Formula	Symmetry	Case	Functional	Remark	Result	measured
ZrSn3S8	P2/m	sheet, 1 layer	r²SCAN+D3(BJ)	-	electron affinity 5.82 eV	-
GaS	-	ultrathin sheet	GGA-PBE	-	lattice constant a 3.644 Å; lattice constant b 6.307 Å; mean distance to the nearest neighbour 2.371 Å; height between the outermost atoms 4.670 Å; mean distance from S to its 3 nearest neighbours 2.371 Å	-
ordered Sn0.5Ge0.5O2	#113	(0 0 1) surface plane, d_slab = 18.3 Å	GGA-PBE	-	ionization energy 5.80 eV	-
MnS	R-3m	Sb substituting for Mn, 1 in 14	r²SCAN	-	substitution energy 3.76 eV	-
GaSe	#187	-	PBE+D3(BJ)	-	computed smallest direct gap 0.772 eV	smallest direct gap = 2.13 eV (10 K, quoted from Cingolani 1988)
SiGe	P3m1	P substituting for Si (site 4 of 6), 1 in 18	RPBE	doubtful	net spin moment of the cell 0.306 μB; largest spin moment on one atom 0.018 μB	-
SiO2	#33	(1 0 0) surface plane, d_slab = 5.1 Å	GGA-PBEsol	doubtful	distance between the film's outermost nuclei 2.473 Å	-
Ca2SrPBi	-	(110) slab, ~9 Å thick, indexed on the ordered crystal's axes	revPBE+D3(BJ)	-	ionization energy 3.54 eV	-